| crystal | space group | system | functional | remark | result | measured |
|---|---|---|---|---|---|---|
| orthorhombic Ag3PSe4 | Pmn21, No. 31 | (100) in-plane biaxial strain of -0.8% | DFT-PBEsol | - | volume 23.1 Å³/atom | - |
| monoclinic Zr2TiPd2Ni2As4 | Pm, No. 6 | (001) in-plane biaxial strain of +1.5% | DFT-r2SCAN | - | reflectance at 589 nm 51.15 %; refractive index at 589 nm 3.466; extinction coefficient at 589 nm 2.905; refractive index at 193 nm 1.833; extinction coefficient at 193 nm 2.027 | - |
| orthorhombic Mg2TiO4 | Imma, No. 74 | (010) in-plane biaxial strain of -1.6% | DFT-HSE06 | - | calculated smallest direct gap 5.148 eV; energy relative to the unstrained cell 5.502 meV/atom; mean in-plane stress, positive in tension -4.908 GPa | - |
| tetragonal Sc5GaN6 | P4/mmm, No. 123 | - | DFT-r2SCAN | - | lattice constant a 3.170 Å; lattice constant c 13.36 Å; density 4.682 g/cm³; mean distance to the nearest neighbour 2.192 Å | - |
| rhombohedral FeIr4Si2 | R-3m, No. 166 | - | PBEsol+DMFT | - | largest lasting moment of a d shell in the paramagnet 2.656 μB; largest instantaneous moment of a d shell 2.841 μB | - |
| rhombohedral K2BaSnI6 | R3, No. 146 | pressure: 1 GPa | DFT-HSE06 | - | calculated band gap 3.62 eV | - |
| SrNi2P2 | I4/mmm | - | DFT-PBEsol | - | formation energy -0.86 eV/atom | - |
| cubic ordered K0.75Na0.25NbO3 | Im-3m, No. 229 | (111) in-plane biaxial strain of -1.2% | DFT-PBEsol | doubtful: the result may have an error that comes from the set-up or the analysis | mean electron effective mass 0.38 m_e | - |
| C16H14IN3Se2 | P1 | - | PBEsol+D3(BJ) | - | calculated band gap 2.34 eV | - |
| NaInO2 | R-3m | -2.4% uniaxial strain along [1-100] | DFT-HSE06 | - | lattice constant a 3.191 Å; lattice constant c 16.49 Å; density 5.729 g/cm³; mean distance to the nearest neighbour 2.232 Å; shortest distance from O to its first shell of neighbours 2.173 Å; longest distance from O to its first shell of neighbours 2.450 Å | unstrained NaInO2 (rhombohedral delafossite, R-3m): a = 3.235 Å (hexagonal setting) |
| Zn6SSe4Te | P3m1 | - | HSE06@PBE | - | calculated smallest direct gap 1.287 eV | - |
| UPt2Si2 | P4/nmm | - | AM05 | - | net magnetic moment 0.39 μB/atom | - |
| trigonal CoPdSn2 | P-3m1, No. 164 | - | PET-OMat-S (machine-learned potential) | - | elastic constant C44 72.91 GPa; Poisson's ratio (Hill average) 0.329; longitudinal speed of sound in a polycrystal 4.320 km/s; transverse speed of sound in a polycrystal 2.183 km/s; elastic Debye temperature 273.6 K | - |
| wolframite-type InNbO4 | - | uniaxial strain ∥ [100]: -1.6% | DFT-PBEsol | - | mean electron effective mass 1.12 m_e | - |
| trigonal YCuP2Te6 | P-31c, No. 163 | - | rev-vdW-DF2 | - | formation energy -0.22 eV/atom | - |
| cubic SrSiS3 | Pm-3m, No. 221 | - | PBEsol+SOC | - | density of states within about 0.2 eV of the Fermi level 0.395 states/eV per atom | - |
| trigonal ordered Mg0.25Zn0.75S0.75Te0.25 | P3m1, No. 156 | - | DFT (LDA) | doubtful: it includes the strain energy of another functional's geometry | formation energy -0.83 eV/atom | - |
| tetragonal NaClF | I4/mmm, No. 139 | - | SCAN | - | mean electron effective mass 1.08 m_e | - |
| trigonal CdLaAu2Zn2 | P-3m1, No. 164 | - | BLYP | - | calculated band gap 0.00 eV | - |
| hexagonal Pt3C | P6322, No. 182 | - | DFT-PBEsol | without LO-TO splitting | highest zone-center phonon frequency 512 cm-1 | - |
| orthorhombic Ti3FeCu | Fmmm, No. 69 | - | PET-OMat-S (machine-learned potential) | without LO-TO splitting | highest zone-center phonon frequency 321 cm-1 | - |
| La3In4Ge2 | C2/m | +3% biaxial strain in the (001) plane | DFT-r2SCAN | - | longest distance from In to its first shell of neighbours 2.865 Å; strain normal to the (001) plane -0.729 % | - |
| orthorhombic Zr3Ta3Si4 | Amm2, No. 38 | - | PET-OMat-S (machine-learned potential) | - | lowest optical phonon at the zone centre (negative if imaginary) 93.34 cm⁻¹ | - |
| orthorhombic NiIr5 | Cmmm, No. 65 | +2% (001) biaxial strain, out-of-plane dimension fixed | SCAN+rVV10 | - | density of states within about 0.2 eV of the Fermi level 1.253 states/eV per atom | - |
| TiIr | P4/mmm | - | DFT-r2SCAN | - | volume 14.9 Å³/atom | volume = 15.21 Å³/atom (diffraction) |
| orthorhombic Ti3CrC4 | Cmmm, No. 65 | - | MACE-MPA-0 (machine-learned potential) | without LO-TO splitting | highest zone-center phonon frequency 724 cm-1 | - |
| monoclinic Pt4AgPdGe2 | Cm, No. 8 | - | DFT-HSE06 | - | density of states within about 0.2 eV of the Fermi level 0.289 states/eV per atom | - |
| orthorhombic ZrSiO4 | Pmmm, No. 47 | - | SevenNet-0 (machine-learned potential) | - | volume 10.8 Å³/atom | ZrSiO4 (I41/amd): volume = 10.93 Å³/atom (diffraction) |
| tetragonal CuZnHgBSe4 | I-4, No. 82 | - | DFT-HSE06 | - | calculated smallest direct gap 1.322 eV; hole mass (harmonic mean over directions) 0.279 m_e | - |
| orthorhombic ordered Mg0.25Hg0.75S0.25Te0.75 | Pmm2, No. 25 | - | DFT-PBEsol | - | formation energy -0.36 eV/atom | - |
| monoclinic FePt3Ni8 | P2/m, No. 10 | (100) in-plane biaxial strain of +1.5% | SevenNet-l3i5 (machine-learned potential) | - | energy relative to the unstrained cell 4.677 meV/atom; mean in-plane stress, positive in tension 4.025 GPa | - |
| orthorhombic Bi5As4Se | Immm, No. 71 | - | PET-OMat-S (machine-learned potential) | - | formation energy -0.02 eV/atom | - |